Calculated properties

With HSE06, we obtain for orthorhombic ordered EuMg<sub>0.5</sub>Zn<sub>0.5</sub>Al<sub>3</sub> (space group #21) (-1.5% (100) biaxial strain) a volume of 21 Å³/atom.
With HSE06+D3, we obtain for triclinic In<sub>2</sub>O<sub>11</sub>Si<sub>4</sub> (space group #2) a volume of 15 Å³/atom.
Calculations on tetragonal AsPt<sub>8</sub>Sc<sub>2</sub> (space group #123) with PBEsol yield a volume of 16 Å³/atom.
Calculations on trigonal Ba<sub>3</sub>NaO<sub>9</sub>Ta<sub>2</sub> (space group #164) with CHGNet 0.3.0 (machine-learned potential) yield a volume of 15 Å³/atom.
Calculations on rhombohedral Rh (space group #166) (at 3 GPa) with GFN1-xTB (tight binding) yield a volume of 14 Å³/atom. When Rh (Fm-3m) at ambient pressure is measured, the volume is 13.75 Å³/atom (diffraction).
Calculations on rhombohedral K<sub>3</sub>SeTaTe<sub>3</sub> (space group #160) (under uniaxial strain of -1% in the [0001] direction) with MACE-MPA-0 (machine-learned potential) yield a volume of 40 Å³/atom.
With PBEsol, we obtain for orthorhombic AgC<sub>2</sub>N<sub>3</sub> (space group #62) (+1.5% (001) biaxial strain) a volume of 15 Å³/atom. Experiment gives unstrained AgC2N3 (Pnma) a volume of 14.53 Å³/atom (diffraction).
With r²SCAN, we obtain for CrCu2ZnN (space group P4/mmm) (-1.5% biaxial strain in the (001) plane) (remark: doubtful) a volume of 12 Å³/atom.
Calculations on cubic Cu<sub>6</sub>GeO<sub>8</sub> (space group #225) (at 6 GPa) with r²SCAN yield a volume of 12 Å³/atom.
Calculations on rhombohedral PbSe<sub>4</sub>Zn<sub>3</sub> (space group #160) with PET-OMAD-S (machine-learned potential) yield a volume of 25 Å³/atom.
With WC, we obtain for monoclinic CaMg<sub>2</sub>S<sub>3</sub> (space group #12) a volume of 19 Å³/atom.
With r2SCAN+rVV10, we obtain for trigonal ordered SnZn<sub>0.5</sub>Cd<sub>0.5</sub>Te<sub>2</sub> (space group #156) (+2% (0001) biaxial strain) a volume of 36 Å³/atom.
Calculations on hexagonal Co<sub>5</sub>Ir (space group #189) with PBEsol yield a volume of 11 Å³/atom.
With PET-MAD-S 1.6 (machine-learned potential), we obtain for Ag2SrSnSe4 (space group I-42m) a volume of 27 Å³/atom.
With r²SCAN, we obtain for cubic GeTe (space group Fm-3m) a volume of 27 Å³/atom. In experiments on GeTe (Fm-3m), the volume is 27.16 Å³/atom (diffraction).
With PET-OMat-S (machine-learned potential), we obtain for tetragonal PdSb<sub>3</sub>Ta<sub>2</sub> (space group #115) a volume of 21 Å³/atom.
With LDA, we obtain for Ge2SSe (space group Pmc21) (remark: doubtful: it relaxed to a cell whose proportions differ from the given one's by over 8%) a volume of 20 Å³/atom.
Calculations on rhombohedral AgC<sub>2</sub>LiN<sub>2</sub> (space group #166) with PBEsol yield a volume of 14 Å³/atom.
Calculations on orthorhombic ordered Si<sub>0.5</sub>Ge<sub>0.375</sub>Sn<sub>0.125</sub> (space group #38) (at 4 GPa) with r²SCAN yield a volume of 22 Å³/atom.
Calculations on rhombohedral ordered Ga<sub>0.375</sub>Al<sub>0.625</sub>P<sub>0.125</sub>As<sub>0.875</sub> (space group #160) with MACE-MPA-0 (machine-learned potential) yield a volume of 23 Å³/atom.
With PBEsol, we obtain for trigonal Te<sub>2</sub>Zr (space group #164) a volume of 28 Å³/atom.
Calculations on RbAgSiCl6 (space group P312) (at 1 GPa) with HSE06 yield a volume of 28 Å³/atom.
With SevenNet-0 (machine-learned potential), we obtain for monoclinic AsFMgO<sub>4</sub>Zn (space group #15) a volume of 12 Å³/atom.
Calculations on trigonal O<sub>9</sub>Sr<sub>3</sub>Ta<sub>2</sub>Ti (space group #164) with PBEsol+D3(BJ)-ATM yield a volume of 12 Å³/atom.